Calculated properties

- α-quartz SiO$_2$ (P3$_2$21, no. 154): MACE-MPA-0 (machine-learned potential) bulk elastic modulus 35 GPa [measured: bulk modulus 39 GPa (α-quartz)]
- SnGe$_4$Te$_5$ (I4/mmm, no. 139), 4 GPa: PBEsol average volume per atom 26.3 Å³/atom
- Na$_6$AsPO$_8$ (P23, no. 195), 7.5 GPa: RPBE (remark: doubtful) m$_h$* (harmonic average over directions) 4.133 m_e
- Mo$_5$B$_2$Si (I4/mcm, no. 140), +2.4% biaxial strain in (001), no Poisson relaxation: PBEsol density of states N(E) averaged over approximately E$_F$ ± 0.4 eV 0.654 states/eV per atom, strain energy 28.41 meV/atom, mean biaxial stress (tension positive) 14.28 GPa
- VMoS$_4$ (P$\bar{6}$m2, no. 187), 1 GPa: LDA density of states N(E) averaged over approximately E$_F$ ± 0.2 eV 0.503 states/eV per atom, largest atomic spin magnetic moment 0.000 Bohr magnetons
- Sr2CaMoO6 (Fm-3m), at 3 GPa: PBEsol calculated energy gap 2.04 eV [measured: Sr2CaMoO6 (P21/c) at ambient pressure: band gap 2.7 eV (powder, diffuse reflectance)]
- M-YTaO4 (C2/c): MACE-MPA-0 (machine-learned potential) total energy with respect to the P$\bar{4}$m2 structure -227.8 meV/atom
- tetragonal WSi2 (I4/mmm), +2.4% uniaxial strain along [110]: PET-OMAD-S (machine-learned potential) minimum optical phonon frequency ω$_{min}$ at the Γ point (imaginary modes negative) 224.3 cm^-1
- HfGeSi2O8 (Imm2), +1% biaxial strain in the (001) plane: HSE06@PBE calculated E$_g$ (direct) 4.515 eV
- VW2MoSi8 (P2/m), -1% biaxial strain in the (010) plane: WC calculated energy gap 0.00 eV
- smithsonite (ZnCO$_3$), ε_[0001] = -2.4%, uniaxial: HSE06@PBE calculated energy gap 5.93 eV
- Nb$_2$Se$_5$ (I4/mmm, no. 139): r2SCAN density of states N(E) averaged over approximately E$_F$ ± 0.2 eV 0.491 states/eV per atom
- Ti$_2$NBr (P$\bar{6}$m2, no. 187), +2% biaxial strain in (0001), no Poisson relaxation: PET-OMat-S (machine-learned potential) minimum optical phonon frequency ω$_{min}$ at the Γ point (imaginary modes negative) 159.6 cm^-1
- Nb3AsP2 (Cm), +2% biaxial strain in the (010) plane, other dimensions held: r2SCAN calculated energy gap 0.00 eV
- InBSb$_2$ (P$\bar{4}$m2, no. 115), +2% equibiaxial strain in (100): PBEsol average volume per atom 25.9 Å³/atom
- SnRu$_2$SrO$_6$ (P4/mmm, no. 123), 8 GPa: LDA average volume per atom 11.2 Å³/atom
- Al3As2Sb (I-4m2): MACE-MPA-0 (machine-learned potential) elastic constant C$_{44}$ 41.82 GPa, Poisson's ratio (Voigt–Reuss–Hill average) 0.309, H$_V$ (empirical estimate) 4.456 GPa, longitudinal wave velocity of the polycrystalline aggregate 5.255 km s⁻¹, shear sound speed (polycrystalline) 2.764 km s⁻¹, Debye temperature (elastic) 313.6 K
- GeSi$_3$O$_8$ (C2, no. 5), ε_[100] = -2.4%, uniaxial: PBEsol electron band mass 0.60 m_e
- CdPbSeTe (P3m1, no. 156): PET-OMat-S (machine-learned potential) enthalpy of formation -0.43 eV/atom
- CrCoHgZn (P4mm), at 8 GPa: PBE magnetic moment per atom 1.08 Bohr magnetons per atom
- AlY$_2$Li (Fm$\bar{3}$m, no. 225): PBE average volume per atom 24.3 Å³/atom
- Hg$_2$Pb$_2$SeTe$_3$ (Pm, no. 6): SCAN (remark: doubtful: it includes the strain energy of another functional's geometry) enthalpy of formation -0.25 eV/atom
- Hg$_2$MgN$_2$ (I4/mcm, no. 140): PET-OMat-S (machine-learned potential) enthalpy of formation 1.17 eV/atom
- Sc4In3GaN8 (Pm): r2SCAN enthalpy of formation -1.07 eV/atom